When MnPdPt2O6 [Cmmm, orthorhombic] (temperature: 300) is calculated with Boltzmann equation in PET-OMat, on a structure that the potential relaxed and DFT didn't (remark: without scattering by spins), the lattice thermal conductivity along the b axis at room temperature from the Boltzmann transport equation with a machine-learning potential is 19.39 W m-1 K-1 and the lattice thermal conductivity κ_L in the c direction at room temperature from the phonon BTE with a machine learning interatomic potential is 45.03 W m-1 K-1.
When Ba4GeSb4 [P-43n, cubic] (temperature: 300) is calculated with Boltzmann equation in r2SCAN+rVV10, the direction-averaged lattice contribution to the thermal conductivity at room temperature from Boltzmann transport theory at the r2SCAN level is 1.29 W m-1 K-1, the lowest principal lattice thermal conductivity at room temperature from the phonon Boltzmann equation with r2SCAN force constants is 1.29 W m-1 K-1, the ratio of largest to smallest principal lattice thermal conductivity at room temperature from the phonon Boltzmann equation at the r²SCAN level is 1.00 and the mean phonon Γ/ω (r2SCAN+vdW, 300 K) is 1.7 %.
When Na2LiMgB6C6 [P312, trigonal] is calculated with linear response in r2SCAN, the electron-phonon coupling strength is 0.90.
When KBiNb4O4F16 [Pnn2, orthorhombic] is calculated with r2SCANh, the calculated band gap with SOC is 4.97 eV, the mass per unit volume is 3.76 g/cm^3 and the energy above the convex hull of competing phases is 31 meV per atom.
We ran r2SCAN meta-GGA on the (10-11) NiTiTe2 surface [P-3m1, trigonal] and found that its workfunction is 4.49 eV.
We ran r2SCAN, with independent particles on Ta2W3Si10 [C2/m, monoclinic] and found that its Im(ñ) of the film at 365 nm is 2.28 and its film refractive index at 365 nm is 4.11.
We ran r2SCAN meta-GGA on CuAuBe2 [Fm-3m, cubic] and found that its enthalpy of formation is -0.13 eV/atom.
When Rb2KAg9Au6 [P6/mmm, hexagonal] is calculated with r2SCAN meta-GGA, the enthalpy of formation is -0.12 eV/atom.
We ran r2SCAN+rVV10 on LiAgCuAlSe4 [I-4] and found that its total magnetic moment per atom is 0.00 Bohr magnetons per atom.
We ran r2SCAN+U on ZnNi3O7 [R-3, rhombohedral] and found that its enthalpy of formation is -0.89 eV/atom.
We ran GGA-PBEsol on the (110) HfNb4Mo surface [P4/mmm, tetragonal] and found that its workfunction is 4.51 eV.
When LiNdTe5Se [Pmmn, orthorhombic] is calculated with vdW-DF3-opt2, the average volume per atom is 29.2 Å^3/atom.
When Zn(OH)2·H2O [P31c, trigonal] is calculated with r2SCAN meta-GGA, the calculated band gap is 3.72 eV.
When pyrite-type MgTe2 [Pa-3] is calculated with HSE06 hybrid DFT, the average volume per atom is 29.3 Å^3/atom. When it is measured, the volume is 28.89 Å³/atom (diffraction).
We ran r2SCAN+rVV10 on GaAl4As5 [R3m, rhombohedral] and found that its enthalpy of formation is -0.57 eV/atom.
We ran HSE06 hybrid DFT on LiMgAuAl2O5 [P21/m] and found that its calculated band gap is 2.52 eV.
We ran r2SCAN+U+rVV10 on NaTi2BrCl8 [P21/m, monoclinic] and found that its enthalpy of formation is -1.73 eV/atom.
When Fe4Ge [I4/m, tetragonal] is calculated with GGA-PBEsol, the average phonon-limited current spin polarization is 73 %, the maximum current spin polarization in any direction (electron–phonon scattering only) is 75 %, the abs(mean current spin polarization), e–ph scattering only is 73 % and the phonon-limited electrical resistivity at room temperature in the lowest-resistivity direction is 16.92 μΩ·cm.
We ran Boltzmann equation in PET-MAD, on a structure that the potential relaxed and DFT didn't on TlHfVO5 [P-1, triclinic] (temperature: 300) and found that its isotropic average of the lattice thermal conductivity κ_l at room temperature from MLP-based BTE calculations is 2.62 W m-1 K-1, its largest principal value of the lattice thermal conductivity tensor at room temperature (machine learning interatomic potential, phonon BTE) is 3.08 W m-1 K-1, its phonon thermal conductivity κ_ph in the direction where it is lowest, from the Boltzmann equation with an ML potential at room temperature is 2.10 W m-1 K-1, its κ_ph anisotropy ratio (max/min, 300 K, MLFF + BTE) is 1.47, its mean phonon thermal conductivity κ_ph at room temperature for isotopically pure material (Boltzmann transport, machine-learned force field) is 2.63 W m-1 K-1 and its mean relative phonon linewidth at room temperature (BTE, machine-learning potential) is 2.43 %.
When InO(OH) [Pmn21, orthorhombic] (wavelength: 248, thickness: 2000, diameter: 50, bias: 3, gap: HSE06, bands: semilocal) is calculated with AMSET (on r2SCAN's bands), the electron mobility in the photodiode is 189.0 cm² V⁻¹ s⁻¹ and the photodiode hole mobility μ_h is 3.3 cm² V⁻¹ s⁻¹.
We ran r2SCAN+rVV10 on CuZn2 [Cmcm, orthorhombic] and found that its average volume per atom is 12.7 Å^3/atom.
When Mg2Ge3O8 [P63mc, hexagonal] is calculated with r2SCAN meta-GGA, the average volume per atom is 10.3 Å^3/atom.
When alpha-GaGeTe (carriers: both) is calculated with HSE06 hybrid DFT, the smallest HSE06 direct gap between the top two valence bands near the band edge is 0.59 eV, the HSE06 contrast between electron and hole directions is 6.5 and the larger of the average electron and hole effective masses in HSE06 is 0.22 m_e.
We ran the RPA on the rivals' mixture (on r2SCAN's orbitals) on ZrTiO4 [I41/amd, tetragonal] and found that its RPA energy relative to competing phases is 114 meV per atom.
When (NO2)W2F13 [P-1, triclinic] is calculated with r2SCAN+rVV10, the average volume per atom is 13.0 Å^3/atom.
We ran HSE06 hybrid DFT on CuSbTe2 [P3m1] and found that its calculated E_g^dir is 0.88 eV.
We ran GGA-PBEsol on Ag3In8Ga [C2] and found that its average volume per atom is 22.8 Å^3/atom.
When Ca2FeOsO6 [P21/c, monoclinic] is calculated with r2SCAN+U, the min(E_non-FM) − E_FM is -239 meV per magnetic atom.
We ran SCAN on CuGe3Si [P-3m1, trigonal] and found that its total magnetic moment per atom is 0.00 Bohr magnetons per atom.
When NaTi3W2Fe2Co3As6 [P3m1, trigonal] is calculated with r2SCAN meta-GGA, the total magnetic moment per atom is 0.00 Bohr magnetons per atom.
We ran r2SCAN meta-GGA on Ra3GaN3 [P63/m, hexagonal] and found that its mass per unit volume is 7.42 g/cm^3, its energy above the convex hull of competing phases is -16 meV per atom and its crystal binding energy relative to isolated atoms is 3.59 eV/atom.
We ran r2SCAN meta-GGA on Co4Ge3Sb6Te3 [R-3] and found that its average volume per atom is 22.1 Å^3/atom.